{"compound": "RhPt2Ga2", "space_group": "Cmmm", "method": "r2SCAN meta-GGA", "V/N [Å³ per atom]": 14.8}
{"compound": "B2CNiPtY", "space_group": "Cmme", "system": "superlattice with 1/1 periodicity", "method": "GGA-PBEsol", "V/N [Å³ per atom]": 11.6}
{"compound": "AlScTe2", "space_group": "P-3m1", "system": "superlattice with 4/4 periodicity", "method": "r²SCAN+D3(BJ)-ATM", "V/N [Å³ per atom]": 25.4}
{"compound": "Co2Mn4SiSn", "space_group": "P-4m2", "system": "superlattice with 2/2 periodicity", "method": "GGA-PBEsol", "remark": "doubtful", "V/N [Å³ per atom]": 11.9}
{"compound": "InSn", "space_group": "P-3m1", "system": "superlattice with 2/2 periodicity", "method": "GGA-PBEsol", "V/N [Å³ per atom]": 26.0}
{"compound": "Ti2SeS", "space_group": "P-3m1", "system": "4 + 4 superlattice", "method": "HSE06 hybrid DFT", "V/N [Å³ per atom]": 15.5}
{"compound": "PbSnTe2", "space_group": "R3m", "method": "GGA-PBEsol", "V/N [Å³ per atom]": 32.9}
{"compound": "PdSTe", "space_group": "P212121", "method": "SevenNet-l3i5 (machine-learned potential)", "remark": "doubtful: it relaxed to a cell whose proportions differ from the given one's by over 8%", "V/N [Å³ per atom]": 24.8}
{"compound": "cubic perovskite strontium metasilicate", "observed": "SrSiO3 (C2/c): volume = 14.87 Å³/atom (293 K, diffraction)", "method": "DFT-LDA", "V/N [Å³ per atom]": 9.6}
{"compound": "GeIr3Si", "space_group": "P2/m", "system": "superlattice with 1/1 periodicity", "method": "GGA-PBEsol", "V/N [Å³ per atom]": 14.6}
{"compound": "CdHgSe2", "space_group": "R-3m", "method": "r2SCAN meta-GGA", "V/N [Å³ per atom]": 23.4}
{"compound": "Cl2HfI4Zr", "space_group": "Pm", "system": "superlattice with 2/2 periodicity", "method": "rev-vdW-DF2", "V/N [Å³ per atom]": 34.4}
{"compound": "CdPbP2", "space_group": "I-42d", "method": "SG4", "V/N [Å³ per atom]": 26.4}
{"compound": "Cs2LuScTe4", "space_group": "R-3m", "system": "2 + 2 superlattice", "method": "GGA-PBEsol", "V/N [Å³ per atom]": 35.5}
{"compound": "HfTiGe2O8", "space_group": "P2/c", "system": "2 + 2 superlattice", "method": "GGA-PBEsol", "V/N [Å³ per atom]": 9.8}
{"compound": "Li2S3Si", "space_group": "Cc", "method": "GGA-PBEsol", "V/N [Å³ per atom]": 19.4}
{"compound": "AgHf4HgN2", "space_group": "P-6m2", "system": "superlattice with 1/1 periodicity", "method": "HSE06 hybrid DFT", "V/N [Å³ per atom]": 16.4}
{"compound": "Mo3Nb2Ti", "space_group": "Cmmm", "method": "PET-OMat-S (machine-learned potential)", "V/N [Å³ per atom]": 16.6}
{"compound": "AuIn4Rh", "space_group": "P4/mmm", "method": "PET-MAD-S 1.6 (machine-learned potential)", "V/N [Å³ per atom]": 22.4}
{"compound": "BiGeS2ScTe2", "space_group": "Pmm2", "system": "superlattice with 2/2 periodicity", "method": "GGA-PBEsol", "V/N [Å³ per atom]": 27.7}
{"compound": "Nb6TlIn", "space_group": "Pm-3", "system": "1 + 1 superlattice", "method": "LAK", "V/N [Å³ per atom]": 20.0}
{"compound": "O4RuW", "space_group": "P-421m", "system": "superlattice with 2/2 periodicity", "method": "PET-OMat-S (machine-learned potential)", "V/N [Å³ per atom]": 11.3}
{"compound": "Co2FeMnSi2", "space_group": "P21/c", "system": "superlattice with 2/2 periodicity", "method": "HSE06 hybrid DFT", "remark": "doubtful: the cell isn't fully relaxed", "V/N [Å³ per atom]": 11.9}
{"compound": "InNb2Ta", "space_group": "P2/m", "system": "superlattice with 1/1 periodicity", "method": "r2SCAN meta-GGA", "V/N [Å³ per atom]": 19.4}
{"compound": "BaNiS3", "space_group": "P63/mmc", "method": "r²SCAN+rVV10", "V/N [Å³ per atom]": 21.2}
{"compound": "Hf2In3Os", "space_group": "P63/mmc", "method": "r²SCAN+SOC", "V/N [Å³ per atom]": 19.8}
{"compound": "CuNiO2", "space_group": "Pmmm", "system": "3 + 3 superlattice", "method": "r2SCAN meta-GGA", "V/N [Å³ per atom]": 10.2}
{"compound": "Gd2O2Sb", "space_group": "I4/mmm", "method": "r2SCAN meta-GGA", "V/N [Å³ per atom]": 20.3}
{"compound": "damiaoite (In2Pt)", "observed": "volume = 21.48 Å³/atom (diffraction)", "method": "GGA-PBEsol", "V/N [Å³ per atom]": 21.6}
{"compound": "In2Ru", "space_group": "P4/mmm", "method": "GGA-PBEsol", "V/N [Å³ per atom]": 20.8}
{"compound": "SiTaTi", "space_group": "P4/mbm", "system": "superlattice with 1/1 periodicity", "method": "r²SCAN+SOC", "V/N [Å³ per atom]": 15.7}
{"compound": "Mo3Ta2W3", "space_group": "Pmmm", "system": "superlattice with 1/1 periodicity", "method": "GGA-PBEsol", "V/N [Å³ per atom]": 15.9}